## Al4N3F3 (#5)
GGA-PBE results
lowest optical phonon at the zone centre (negative if imaginary): 168.0 cm⁻¹

## ZrGe (#225)
r²SCAN results
remark: doubtful: it includes the strain energy of another functional's geometry
formation energy: -0.86 eV/atom

## ScAlO3 (#12), (100) surface, 18.5 Å slab
MACE-MPA-0 (machine-learned potential) results
surface energy: 0.52 J/m2

## trigonal Te (#152)
MACE-MPA-0 (machine-learned potential) results
remark: doubtful: it relaxed to a cell whose proportions differ from the given one's by over 8%
volume: 32.6 Å³/atom
experimental value: volume 33.94 Å³/atom (diffraction)

## WSSe (#164), sheet, 4-layer-thick film
vdW-DF-cx results
electron affinity: 3.75 eV

## ZrTiN2 (#65), Sn-on-Ti substitution (Sn_Ti) (site 2 of 2), 25% Sn-doped
rSCAN results
density of states within about 0.4 eV of the Fermi level: 0.320 states/eV per atom

## zinc-blende CdS (F-43m), (110) surface, 4.2 Å film
GGA-PBE results
ionization energy: 5.99 eV
experimental value: CdS (phase not stated): ionisation energy 6.7 eV (single crystal, (110) face, 1x1 surface)

## Rb2CaH4 (#139), (001) surface, 7.3 Å slab
HSE06@PBE results
calculated smallest direct gap: 4.246 eV

## Mg2CdZnS4 (#166), (11-20) surface, 7.4 Å slab
GGA-PBEsol results
electron affinity: 4.18 eV

## Sb4Se3Te3 (#2), neutral vacant Te site (Vac_Te) (3-fold site), 30-site supercell, all Δμ = 0 relative to the elemental phases
PET-OMAD-S (machine-learned potential) results
remark: doubtful: it includes the strain energy of another functional's geometry
formation energy: 1.33 eV

## Al2NP (R-3m), neutral P-on-Al antisite, 28-atom cell, from the pure elements
TPSS results
remark: doubtful: it includes the strain energy of another functional's geometry
formation energy: 0.43 eV

## Pt2Se3Te (#156), sheet, 1-layer slab
LDA results
density of states within about 0.2 eV of the Fermi level: 0.231 states/eV per atom

## ScNbB2 (#31), (100) surface, 7.9 Å slab
GGA-PBE results
calculated band gap: 0.00 eV

## ZrPtS2Se2 (#6), sheet, 2-layer-thick film
PBE+D3(BJ) results
remark: doubtful
ionization energy: 4.91 eV

## CaEu (#187), (11-20) surface, 11.7 Å slab
GGA-PBE results
mean distance to the nearest neighbour: 3.830 Å
distance between the film's outermost nuclei: 9.983 Å
shortest distance between two atoms: 3.789 Å

## rock-salt TiN (#225), C-on-N substitution (C_N), 1 out of 16
GGA-PBE results
density of states within about 0.4 eV of the Fermi level: 0.414 states/eV per atom

## ScSi2TaO8 (#119), In-on-Si substitution (In_Si) (site 1 of 2), 1 out of 6
r²SCAN results
lattice constant a: 6.510 Å
lattice constant c: 6.213 Å
mean distance from the doped site to its 4 nearest neighbours: 1.956 Å
change in volume per atom: 5.533 %

## LiPdAl2 (#225), Ag-on-Li substitution (Ag_Li), 1 out of 8
LDA results
density of states within about 0.4 eV of the Fermi level: 0.211 states/eV per atom

## Co3NiSi8 (#47)
GGA-PBEsol results
density of states within about 0.4 eV of the Fermi level: 0.261 states/eV per atom

## WZ AlAs, (11-20) surface, 10.0 Å slab
PBE+D3(BJ)-ATM results
ionization energy: 5.44 eV
experimental value: AlAs (F-43m): ionisation energy 6 eV

## ScIn2GaN4 (Cmmm)
GGA-PBE results
remark: doubtful: the cell's symmetry or starting geometry may have kept it from a lower structure
mean distance to the nearest neighbour: 2.233 Å
mean distance from Ga to its 6 nearest neighbours: 2.269 Å

## MoAl5 (#182), Cd-on-Al substitution (Cd_Al) (site 2 of 3), 1 out of 30
PET-OMAD-S (machine-learned potential) results
substitution energy: 1.07 eV

## MgSn2SSe2 (#164), Cl-on-S substitution (Cl_S), 1 out of 4
revPBE results
remark: doubtful: it includes the strain energy of another functional's geometry
substitution energy: 0.26 eV

## CdGeN2 (P3m1), (11-20) surface, 6.6 Å film
PET-OMat-S (machine-learned potential) results
surface energy: 0.55 J/m2